{"compound": "MnHfF6", "space_group": "R-3, no. 148", "method": "GGA-PBEsol", "mean atomic volume [Å³/atom]": 17}
{"compound": "BaPbO2", "space_group": "Pmc21, no. 26", "method": "r²SCAN+D3(BJ)", "mean atomic volume [Å³/atom]": 20}
{"compound": "Rh8Sn", "space_group": "I4/mmm, no. 139", "method": "PET-OMat-S (machine-learned potential)", "mean atomic volume [Å³/atom]": 15}
{"compound": "Ca2Zn3Ge", "space_group": "Pmc21", "method": "GGA-PBEsol", "mean atomic volume [Å³/atom]": 20}
{"compound": "ordered In0.2Ga0.4Al0.4Sb", "space_group": "Cm, no. 8", "method": "HSE", "mean atomic volume [Å³/atom]": 30}
{"compound": "CaCO3-IIIb", "method": "MACE-MPA-0 (machine-learned potential)", "mean atomic volume [Å³/atom]": 13, "expt.": "CaCO3 (R-3c): volume = 12.27 Å³/atom (diffraction)"}
{"compound": "Pd9Sn2Pb", "space_group": "P-3m1, no. 164", "method": "r²SCAN", "mean atomic volume [Å³/atom]": 16}
{"compound": "Nb2Ti3C5", "space_group": "C2/m, no. 12", "method": "r²SCAN+D3(BJ)-ATM", "mean atomic volume [Å³/atom]": 11}
{"compound": "TiTa2W2Mo4", "space_group": "C2/m, no. 12", "method": "PET-MAD-S 1.6 (machine-learned potential)", "mean atomic volume [Å³/atom]": 16}
{"compound": "Ti3CoZn2", "space_group": "P4/mmm, no. 123", "method": "GGA-PBEsol", "mean atomic volume [Å³/atom]": 14}
{"compound": "KTlSe2", "space_group": "I4/mcm, no. 140", "method": "HSE", "mean atomic volume [Å³/atom]": 30}
{"compound": "ordered Ag2Al0.25Ga0.75", "space_group": "Cm, no. 8", "method": "PET-MAD-S 1.6 (machine-learned potential)", "mean atomic volume [Å³/atom]": 17}